Crystal & Symmetry & Case & observed & Functional & Remark & Result \\
\hline
LaYO2Te & I4mm & - & - & SevenNet-l3i5 (machine-learned potential) & - & isotropic shear modulus μ (Hill approximation) 24.98 GPa; Hill-averaged Young's modulus 66.33 GPa; C11 138.2 GPa; C12 49.19 GPa; C13 32.29 GPa; C33 90.94 GPa \\
tetragonal Ba₃In₂O₆ & I4/mmm & - & band gap 2.8 eV (tetragonal, powder) & HSE06 & - & calculated maximum gap around the Fermi energy 2.145 eV; calculated HOMO-LUMO energy gap ΔEHL 2.145 eV \\
monoclinic Hf₂ZrTiN₄ (010) surface & C2/m & 7.9 Å slab & - & r²SCAN & - & calculated bandgap 0.00 eV \\
monoclinic Ca₂Ag₂Al₃ & C2/m & - & - & vdW-DF-cx & - & density of states within about 0.4 eV of the Fermi energy 0.493 states/eV per atom \\
tetragonal Ba₃Cu₂Fe₂O₅Se₂ & I4/mmm & neutral Fe-on-Cu antisite defect, 28-atom supercell, referenced to the pure elements & - & BEEF-vdW & not the ground state; doubtful: it includes the strain energy of another functional's geometry & defect formation energy 0.56 eV \\
monoclinic HfSbSe₄ & C2/m & - & - & rVV10 & - & mean atomic volume 26.8 Å³/atom \\
tetragonal MgRh₂Ni (100) surface & I4̄m2 & 7.5 Å slab & - & r²SCAN & - & surface formation energy 1.89 J/m2 \\
monoclinic Mg₂Cd₃ZnSe₆ & Cm & Al atom occupying a Cd lattice site (site 2 of 3), substituted fraction x = 1/9 & - & HSE06 & - & calculated maximum gap around the Fermi energy 2.170 eV; calculated HOMO-LUMO energy gap ΔEHL 0.000 eV \\
orthorhombic Rb₂PdP₂ (100) surface & Cmcm & 13.0 Å slab & - & vdW-DF-C09 & - & ionization potential 2.02 eV \\
trigonal Rh₅Co & P3̄m1 & - & - & PBEsol+DMFT & - & largest local d moment surviving at long times in the paramagnet 1.051 Bohr magnetons; largest instantaneous d-shell magnetic moment 1.782 Bohr magnetons; quasiparticle mass renormalization 1.686 \\
tetragonal SrPd₃Ga & P4/nmm & - & - & PBEsol & - & optical reflectance for 589 nm light 58.70 %; refractive index at a wavelength of 589 nm 2.039; refractive index at a wavelength of 193 nm 1.069; extinction coefficient κ (λ = 193 nm) 1.099 \\
tetragonal CaLa₄Te₅ & I4/m & - & - & r²SCAN & - & cell length a 10.23 Å; unit cell dimension c 6.476 Å \\